At the r2SCAN level, C2 Gd2 Sn1 Ta1 (P63/mmc) shows a largest atomic magnetic moment of 6.97 Bohr magnetons, a J_s of 0.00 T, a magnitude of the spin polarisation P at the Fermi energy of 0.00 % and an energetic preference for ferromagnetism over the lowest-lying alternative ordering of -23 meV per magnetic atom.
According to r2SCAN+rVV10, B1 Co1 La2 Na1 Zn1 (P4/nmm) has a largest atomic magnetic moment of 0.06 Bohr magnetons, a J_s of 0.01 T and a magnitude of the spin polarisation P at the Fermi energy of 0.00 %.
According to r2SCAN, Ca4 O20 Tc5 (I41/a) (remark: the magnetic order is undecided) has a largest atomic magnetic moment of 0.30 Bohr magnetons, a J_s of 0.08 T, a magnitude of the spin polarisation P at the Fermi energy of 100 % and an energetic preference for ferromagnetism over the lowest-lying alternative ordering of -1 meV per magnetic atom.
At the r2SCAN level, Ag9Zr3O16 (P-4) (remark: the magnetic order is undecided) shows a largest atomic magnetic moment of 0.33 Bohr magnetons, a J_s of 0.10 T, a magnitude of the spin polarisation P at the Fermi energy of 59 % and an energetic preference for ferromagnetism over the lowest-lying alternative ordering of 1 meV per magnetic atom.
According to r2SCAN, Co1 Cu4 Ni3 V4 (P-1) has a largest atomic magnetic moment of 0.93 Bohr magnetons, a J_s of 0.00 T, a magnitude of the spin polarisation P at the Fermi energy of 0.00 % and an energetic preference for ferromagnetism over the lowest-lying alternative ordering of -22 meV per magnetic atom.
According to r2SCAN, Cu18 Ga8 Gd1 In9 O36 (P1) (remark: the magnetic order is undecided) has a largest atomic magnetic moment of 6.83 Bohr magnetons, a J_s of 0.09 T and an energetic preference for ferromagnetism over the lowest-lying alternative ordering of 0.0 meV per magnetic atom.
According to r2SCAN, Mn1 N8 Th1 U3 (I4mm) has a largest atomic magnetic moment of 2.32 Bohr magnetons, a J_s of 0.00 T and an energetic preference for ferromagnetism over the lowest-lying alternative ordering of -270 meV per magnetic atom.
At the r2SCAN level, Co1 Ge1 Mn1 Ni1 (F-43m) shows a largest atomic magnetic moment of 3.64 Bohr magnetons, a J_s of 1.44 T, a magnitude of the spin polarisation P at the Fermi energy of 36 % and an energetic preference for ferromagnetism over the lowest-lying alternative ordering of 106 meV per magnetic atom. Experiment gives Co1 Ge1 Mn1 Ni1 (alloy, Fm-3m) a saturation moment per atom of 1.025 μB (5 K, magnetisation isotherm to 50 kOe).
According to r2SCAN, Mg4Ti15ReN20 (P2/m) (remark: the magnetic order is undecided) has a largest atomic magnetic moment of 0.31 Bohr magnetons, a J_s of 0.00 T, a magnitude of the spin polarisation P at the Fermi energy of 0.00 % and an energetic preference for ferromagnetism over the lowest-lying alternative ordering of -3 meV per magnetic atom.
At the r2SCAN level, Fe3 Ir2 (C2/m) shows a largest atomic magnetic moment of 3.03 Bohr magnetons, a J_s of 0.00 T, a magnitude of the spin polarisation P at the Fermi energy of 0.00 % and an energetic preference for ferromagnetism over the lowest-lying alternative ordering of -83 meV per magnetic atom.
At the r2SCAN level, Ge3 Ti1 V4 (I4/mcm) shows a largest atomic magnetic moment of 1.46 Bohr magnetons, a J_s of 0.00 T, a magnitude of the spin polarisation P at the Fermi energy of 0.00 % and an energetic preference for ferromagnetism over the lowest-lying alternative ordering of -62 meV per magnetic atom.
According to r2SCAN+rVV10, Li1 Nb2 S4 (C2/m) (remark: the magnetic order is undecided) has a largest atomic magnetic moment of 0.16 Bohr magnetons, a J_s of 0.00 T, a magnitude of the spin polarisation P at the Fermi energy of 0.00 % and an energetic preference for ferromagnetism over the lowest-lying alternative ordering of -4 meV per magnetic atom.
At the r2SCAN level, As2 Fe3 (C2/m) shows a largest atomic magnetic moment of 2.92 Bohr magnetons, a J_s of 0.80 T, a magnitude of the spin polarisation P at the Fermi energy of 11 % and an energetic preference for ferromagnetism over the lowest-lying alternative ordering of -40 meV per magnetic atom.
According to HSE06, LiVSiO4 (Pnma) (remark: the magnetic order is undecided) has a largest atomic magnetic moment of 1.56 Bohr magnetons, a J_s of 0.34 T and an energetic preference for ferromagnetism over the lowest-lying alternative ordering of 0.0 meV per magnetic atom.
At the r2SCAN level, Co3 Er1 Si2 (C2/m) (remark: 4f moments left out) shows a largest atomic magnetic moment of 1.25 Bohr magnetons, a J_s of 0.00 T and a magnitude of the spin polarisation P at the Fermi energy of 0.00 %.
At the r2SCAN level, La1 Mg1 Sn1 (Pnma) shows a largest atomic magnetic moment of 0.29 Bohr magnetons, a J_s of 0.11 T, a magnitude of the spin polarisation P at the Fermi energy of 29 % and an energetic preference for ferromagnetism over the lowest-lying alternative ordering of 33 meV per magnetic atom.
According to r2SCAN+U, Ca2 Fe1 Nb3 Nd2 O14 (P2/c) (remark: 4f moments left out) has a largest atomic magnetic moment of 4.03 Bohr magnetons, a J_s of 0.00 T and an energetic preference for ferromagnetism over the lowest-lying alternative ordering of -8 meV per magnetic atom.
At the r2SCAN+U level, LiGdMg2Mo6O16 (P3m1) shows a largest atomic magnetic moment of 6.85 Bohr magnetons, a J_s of 0.00 T and an energetic preference for ferromagnetism over the lowest-lying alternative ordering of -14 meV per magnetic atom.
According to r2SCAN, Ca7 F48 Li1 Mg16 (P1) (remark: the magnetic order is undecided) has a largest atomic magnetic moment of 0.48 Bohr magnetons, a J_s of 0.01 T and an energetic preference for ferromagnetism over the lowest-lying alternative ordering of 0.0 meV per magnetic atom.
According to HSE06, Fe1 O4 Sr1 (I41/amd) has a largest atomic magnetic moment of 1.38 Bohr magnetons, a J_s of 0.00 T and an energetic preference for ferromagnetism over the lowest-lying alternative ordering of -8 meV per magnetic atom.
At the r2SCAN level, Ba2NiWO6 (Fm-3m) shows a largest atomic magnetic moment of 1.68 Bohr magnetons, a J_s of 0.00 T and an energetic preference for ferromagnetism over the lowest-lying alternative ordering of -21.3 meV per magnetic atom. Measurements on it find an ordered moment of 2.3 μB (perovskite, for Ni, neutron diffraction).
According to HSE06+D3, Pt17 S36 Zn1 (P2/m) has a largest atomic magnetic moment of 0.19 Bohr magnetons and a J_s of 0.01 T.
At the r2SCANh level, Ga15 Mn1 O48 Y16 (P-1) (remark: the magnetic order is undecided) shows a largest atomic magnetic moment of 3.30 Bohr magnetons and a J_s of 0.05 T.
At the r2SCAN level, As1 Ir4 Mn5 Na1 (P4/nmm) shows a largest atomic magnetic moment of 3.53 Bohr magnetons, a J_s of 0.00 T, a magnitude of the spin polarisation P at the Fermi energy of 0.00 % and an energetic preference for ferromagnetism over the lowest-lying alternative ordering of -249 meV per magnetic atom.
According to r2SCAN+U, Ba3Ni6V2O8(AsO4)4 (P1) has a largest atomic magnetic moment of 1.71 Bohr magnetons, a J_s of 0.00 T and an energetic preference for ferromagnetism over the lowest-lying alternative ordering of -5 meV per magnetic atom.
At the r2SCAN level, Bi2 In3 O8 (C2/m) (remark: the magnetic order is undecided) shows a largest atomic magnetic moment of 0.10 Bohr magnetons, a J_s of 0.04 T and a magnitude of the spin polarisation P at the Fermi energy of 18 %.
At the r2SCAN level, Ba7 La1 O24 W4 Zn4 (P-43m) (remark: the magnetic order is undecided) shows a largest atomic magnetic moment of 0.10 Bohr magnetons, a J_s of 0.02 T and a magnitude of the spin polarisation P at the Fermi energy of 73 %.
At the r2SCAN level, Ir1 Mg1 (P63/mmc) (remark: the magnetic order is undecided) shows a largest atomic magnetic moment of 0.38 Bohr magnetons, a J_s of 0.13 T, a magnitude of the spin polarisation P at the Fermi energy of 26 % and an energetic preference for ferromagnetism over the lowest-lying alternative ordering of 1 meV per magnetic atom.
According to r2SCAN+U+rVV10, Ni5Mo7O26 (P2) has a largest atomic magnetic moment of 1.68 Bohr magnetons, a J_s of 0.00 T and an energetic preference for ferromagnetism over the lowest-lying alternative ordering of -8.6 meV per magnetic atom.
According to r2SCAN+U, NbWO5 (P2/m) has a largest atomic magnetic moment of 0.55 Bohr magnetons, a J_s of 0.00 T, a magnitude of the spin polarisation P at the Fermi energy of 0.00 % and an energetic preference for ferromagnetism over the lowest-lying alternative ordering of -6 meV per magnetic atom.
At the r2SCAN level, Ca2 Co1 Si1 (R3m) shows a largest atomic magnetic moment of 0.85 Bohr magnetons, a J_s of 0.00 T, a magnitude of the spin polarisation P at the Fermi energy of 0.00 % and an energetic preference for ferromagnetism over the lowest-lying alternative ordering of -10 meV per magnetic atom.
At the r2SCAN level, Sr2MnTiO6 (P4/mmm) shows a largest atomic magnetic moment of 2.41 Bohr magnetons, a J_s of 0.00 T and an energetic preference for ferromagnetism over the lowest-lying alternative ordering of -56 meV per magnetic atom.